Within GGA-PBE, K2GeBr6 (Fm-3m, #225) is found to have a relative energy E_rel (reference: P4/mnc structure) of 4.68 meV/atom. Within GGA-PBEsol, ordered GaAs0.25Sb0.75 (Cm, #8) (at 0.5 GPa) is found to have a V/N of 26.8 Å³ per atom. AgNiMnO4 (Imma) was studied in r2SCAN meta-GGA, where its magnetic moment equals 0.57 μB/atom. MnMgSeTe (Pmm2, #25) was studied in PBEsol+U (remark: not the ground state), where its bulk modulus K equals 44 GPa. In5P2As2Sb (R3m, #160) was studied in SevenNet-0 (machine-learned potential), where its Voigt–Reuss–Hill shear modulus equals 15.67 GPa, its E_VRH equals 41.80 GPa, its elastic stiffness c11 equals 63.78 GPa, its elastic stiffness c12 equals 30.51 GPa, its elastic stiffness c13 equals 29.64 GPa and its elastic stiffness c33 equals 70.46 GPa. Within GGA-PBE, CoRuCr6N2 (P4/mmm, #123) is found to have a V/N of 10.8 Å³ per atom. BiTe (P63/mmc) (started as NiAs type) was studied in PET-OMat-S (machine-learned potential) (remark: doubtful: it includes the strain energy of another functional's geometry), where its E_f equals -0.01 eV atom⁻¹. Experimentally, BiTe (P-3m1) has a formation enthalpy of -34 kJ/mol (298 K, EMF of concentration cells). Within DFT-LDA, ZnSO4 (F-43m, #216) is found to have a V/N of 19.2 Å³ per atom. Experimentally, ZnSO4 (Pnma) has a volume of 11.55 Å³/atom (diffraction). Within MACE-MPA-0 (machine-learned potential), ReB4 (Immm, #71) (+0.75% biaxial strain in the (010) plane) is found to have a V/N of 8.5 Å³ per atom. Cs2LiSbI6 (Fm-3m) (-1.5% biaxial strain in the (001) plane) was studied in SevenNet-0 (machine-learned potential), where its lowest q = 0 optical phonon frequency ν_opt (minus sign if imaginary) equals -71.54 cm^-1. ordered Sn0.5Ge0.5 (R-3m, #166) was studied in RPBE (remark: doubtful: it includes the strain energy of another functional's geometry), where its E_f equals 0.10 eV atom⁻¹. Within DFT-LDA, CdPbSe2 (P4mm, #99) is found to have a V/N of 25.9 Å³ per atom. Mg2Cd2HgSe5 (P3m1) (+1.5% biaxial strain in the (11-20) plane) was studied in MACE-MPA-0 (machine-learned potential), where its energy relative to the unstrained structure equals 2.542 meV/atom and its average in-plane stress (σxx + σyy)/2 (tensile > 0) equals 0.940 GPa. Within r2SCAN meta-GGA, BaSeS (Cc, #9) is found to have an electron effective mass of 0.35 m0. InGaPSb (R3m) was studied in GGA-PBEsol (remark: without LO-TO splitting), where its maximum zone-center phonon frequency (no LO-TO splitting) equals 330 cm^-1. Within r2SCAN+rVV10, CrN (I4/mmm, #139) (+1% uniaxial strain along [001]) is found to have a max. atomic spin moment ms of 2.550 Bohr magnetons. As measured, unstrained CrN (phase not stated) has an ordered moment of 2.36 μB (for Cr, 4.2 K, low-temperature distorted phase, neutron diffraction). PtGa2 (I4/mcm) was studied in GGA-PBE, where its volumetric mass density equals 10.88 g/cc, its nearest-neighbor distance averaged over all atoms equals 2.662 angstrom, its a equals 6.141 angstrom and its mean Pt-site bond distance (CN = 10) equals 2.698 angstrom. Ti4Ta3VC8 (C2/m) (+2.4% uniaxial strain along [001]) was studied in WC (remark: doubtful: the average over energy may be far from the value at the Fermi level itself, and can even change the other way), where its average DOS within approximately ±0.4 eV of the Fermi level equals 0.354 states/eV per atom. Within DFT-LDA, AlPSe3 (R-3, #148) (on the lattice of FePSe3) is found to have an average DOS within approximately ±0.2 eV of the Fermi level of 0.312 states/eV per atom. Within PET-OMAD-S (machine-learned potential), zinc-blende AlP (F-43m) is found to have an E_f of -0.57 eV atom⁻¹. Measurements on it find a formation enthalpy of -166.5 kJ/mol (single crystal, 298 K). Al5Ta3 (Pmmm, #47) was studied in GGA-PBE, where its E_f equals -0.22 eV atom⁻¹. Within GGA-PBE, ordered Ga0.5Al0.5N (P3m1, #156) (+1% biaxial strain in the (0001) plane) is found to have a static dielectric constant of 10.0. Within PET-OMat-S+D3(BJ) (machine-learned potential), β-Sn3N4 (P63/m, #176) (-2% biaxial strain in the (11-20) plane) is found to have a V/N of 16.5 Å³ per atom. Within GGA-PBE, a two-dimensional crystal of BiSb3Se6 (remark: doubtful) is found to have a hole effective mass (harmonic mean over directions) of 1.300 m0. Within GGA-PBE, Ni3Pd2Co (Amm2, #38) (-1.2% biaxial strain in the (001) plane) is found to have a V/N of 12.4 Å³ per atom. Sb2Te3 (R-3m, #166) (+1.5% biaxial strain in the (0001) plane) was studied in PBE+D3(BJ), where its a equals 4.338 angstrom, its lattice parameter c equals 29.34 angstrom, its volumetric mass density equals 6.524 g/cc, its nearest-neighbor distance averaged over all atoms equals 3.050 angstrom, its shortest bond length from Sb to its first coordination sphere equals 3.021 angstrom and its longest Sb bond length in the first coordination shell equals 3.163 angstrom. Measurements on unstrained Sb2Te3 (R-3m) find a = 4.264, c = 30.458 Å. Measurements on unstrained Sb2Te3 (rhombohedral, R-3m) find a density of 6.5 g/cm³. Within GGA-PBE, NiLuSi (Pnma, #62) is found to have a max. atomic spin moment ms of 0.000 Bohr magnetons. Within GGA-PBE, Co6FeMn (P4/mmm, #123) is found to have an E_f of 0.05 eV atom⁻¹. NbTaLi2O6 (R-3, #148) (-2.4% uniaxial strain along [0001]) was studied in GGA-PBEsol, where its V/N equals 10.5 Å³ per atom. Within PBEsol+D3(BJ), LaCa2CP (P4mm, #99) is found to have an average DOS within approximately ±0.2 eV of the Fermi level of 0.160 states/eV per atom. BiTlS2 (R-3m, #166) (-2.4% uniaxial strain along [11-20]) was studied in GGA-PBEsol (remark: without LO-TO splitting), where its maximum zone-center phonon frequency (no LO-TO splitting) equals 240 cm^-1. Within GGA-PBEsol, Al2GaPAs2 (P3m1, #156) (-1.2% biaxial strain in the (0001) plane) is found to have an a of 3.913 angstrom, a lattice parameter c of 9.770 angstrom, a volumetric mass density of 3.902 g/cc, a nearest-neighbor distance averaged over all atoms of 2.395 angstrom, a shortest bond length from P to its first coordination sphere of 2.362 angstrom and a longest P bond length in the first coordination shell of 2.384 angstrom.